First-principles data

compound & space group & case & theory & remark & result & expt. \\
\hline
monoclinic MgNiSe$_2$ & Cm & - & PET-OMat-S (machine-learned potential) & - & E$_f$ -0.60 eV per atom & - \\
rhombohedral W$_3$Mo$_4$ & R3m & ε_[0001] = +1.5%, uniaxial & PBEsol & - & mean density of states in a window of roughly ±0.2 eV centred on E$_F$ 0.528 states/eV per atom; E$_{strained}$ − E$_{unstrained}$ 3.190 meV per atom; uniaxial stress σ (positive in tension) 4.553 GPa & - \\
monoclinic Ge$_4$OS$_3$ & Pm & - & HSE06@PBE & - & computed energy gap 1.45 eV & - \\
tetragonal MnFe$_2$Ni$_9$ & P4/mmm & - & MEAM (force field) & - & bulk modulus K 182 GPa & - \\
cubic ZnCr$_2$O$_4$ & Fd$\bar{3}$m & (001) in-plane biaxial strain of -2.4% & PBEsol & not the ground state & lowest zone-centre optic mode frequency (negative when imaginary) 173.3 1/cm & - \\
monoclinic In$_2$GaTe$_2$S$_2$ & Pm & +3% [100] uniaxial strain, lateral dimensions fixed & r2SCAN & - & mean density of states in a window of roughly ±0.4 eV centred on E$_F$ 0.236 states/eV per atom & - \\
ilmenite NiTiO$_3$ & R$\bar{3}$ & (0001) in-plane biaxial strain of +2.4% & PBE & - & cell length a 5.187 Å; unit cell dimension c 13.54 Å; crystallographic density D$_x$ 4.881 g/cc; mean nearest-neighbor separation 1.940 Å; minimum first-shell distance around O 1.903 Å; longest O–neighbour distance in the first coordination sphere 2.134 Å & unstrained NiTiO3 (hexagonal, R-3): density = 5 g/cm³ (298 K); unstrained NiTiO3 (R-3): a = 5.03, c = 13.784 Å (295 K, powder X-ray diffraction) \\
tetragonal TmIrNiAs$_2$ & P4/nmm & - & PBE & - & cell length a 4.064 Å; unit cell dimension c 10.41 Å & - \\